First-principles data

DFT-LDA gives D022 NbAl3 [I4/mmm] a volume of 15.3 Å³/atom.
r2SCAN+D3(BJ) predicts that CdCl₂ (cadmium chloride) [P4₂/nmc] (remark: doubtful: the cell is unstable against strain in DFT) has an elastic constant C11 of 48.78 GPa, an elastic constant C12 of 62.17 GPa, an elastic constant C13 of 25.55 GPa, an elastic constant C33 of 28.52 GPa and an elastic constant C44 of -1.31 GPa.
SevenNet-0 (machine-learned potential) gives NaMgPt₄ [P6̄] a volume of 16.1 Å³/atom.
PET-OMAD-S (machine-learned potential) predicts that zinc-blende aluminum phosphide [F4̄3m] has a bulk modulus of 83 GPa. In experiments on it, the bulk modulus is 95 GPa.
RPBE+D3 gives InGaNAs [P3m1] (remark: doubtful: it includes the strain energy of another functional's geometry) an energy of formation of -0.01 eV/atom.
DFT (PBE) gives Co3PdSiGe [Pm] a net moment of 0.31 μB/atom.
r2SCAN meta-GGA predicts that ordered Hf₀.₇₅Zr₀.₂₅O₂ [Cmmm] (pressure: 7.5 GPa) has a longest distance from Zr to its first shell of neighbours of 2.181 Å and a change in volume of -2.567 %.
DFT (PBE) predicts that ordered In₀.₅Al₀.₅P [P4̄m2] (biaxial ε∥ = +0.8%, (001) plane) has an energy relative to the unstrained cell of 0.866 meV/atom and a mean in-plane stress, positive in tension of 0.822 GPa.
DFT (PBE) predicts that GaSc3N4 [Pm] has a density of 4.133 g/cm³, a mean distance to the nearest neighbour of 2.080 Å, a lattice constant a of 4.544 Å, a lattice constant b of 3.622 Å, a lattice constant c of 6.363 Å and a β of the conventional cell of 90.02 °.
GLLB-SC gives CdZn3O4 [Cm] (+2% uniaxial strain along [100]) a hole mass (harmonic mean over directions) of 0.615 m_e.
DFT (PBE) gives ordered In₀.₂₅Ga₀.₇₅N [P3m1] (biaxial ε∥ = +0.5%, (0001) plane) a strain normal to the (0001) plane of -0.252 %.
PBE0@PBE gives ZnO (zinc oxide) (+3.6% [11̄00]/[0001] shear strain) a calculated band gap of 3.14 eV. In experiments on unstrained ZnO (hexagonal, P63mc), the band gap is 3.35 eV.
DFT (PBEsol) predicts that NaBr₂Cl [P4/mmm] has a hole mass (harmonic mean over directions) of 1.605 m_e.
DFT (PBE) predicts that cubic perovskite SrNbO₃ [Pm3̄m] has a volume of 13.4 Å³/atom. As measured, SrNbO3 (Pnma) has a volume of 13.07 Å³/atom (diffraction).
MACE-MPA-0 (machine-learned potential) predicts that Bi (bismuth) [Im3̄m] has a volume of 31.4 Å³/atom. When Bi (R-3m) is measured, the volume is 35.39 Å³/atom (diffraction).
DFT (PBE) predicts that vesignieite (BaH₂Cu₃V₂O₁₀) [C2/m] (biaxial ε∥ = +2%, (010) plane) has a density of states within about 0.4 eV of the Fermi level of 0.406 states/eV per atom, an energy relative to the unstrained cell of 4.268 meV/atom and a mean in-plane stress, positive in tension of 2.506 GPa.
rev-vdW-DF2 predicts that SnSi2O6 [C222] (at 4 GPa) (remark: doubtful) has a hole mass (harmonic mean over directions) of 2.302 m_e.
r2SCAN meta-GGA predicts that ZrVCSi [R3m] (lattice parameters set to ZrTaCSi values) has a density of states within about 0.2 eV of the Fermi level of 0.557 states/eV per atom, a mean Fermi velocity of 3.334 10⁵ m/s, a spin polarisation near the Fermi level of 12.01 % and a largest spin moment on one atom of 0.869 μB.
DFT-LDA predicts that CoNiSi₄ [P4/mmm] has a volume of 12.4 Å³/atom.
DFT (PBEsol) predicts that YBi₂ [Cmce] has a lattice constant a of 6.393 Å, a lattice constant b of 6.274 Å, a lattice constant c of 17.49 Å, a density of 9.599 g/cm³ and a mean distance to the nearest neighbour of 3.138 Å.
RPBE gives NaCl-type scandium bismuthide a volume of 28.2 Å³/atom.
DFT (PBE) gives Bi₂Se [P3̄m1] (biaxial ε∥ = +1%, (101̄0) plane) a volume of 32.1 Å³/atom.
r2SCAN meta-GGA gives PbSiGe₂ [P1] a lattice constant a of 4.154 Å, a lattice constant b of 7.220 Å, a lattice constant c of 7.328 Å, a density of 6.086 g/cm³ and a mean distance to the nearest neighbour of 2.484 Å.
DFT (PBE) predicts that HfTaC2 [R3m] has a calculated band gap of 0.00 eV.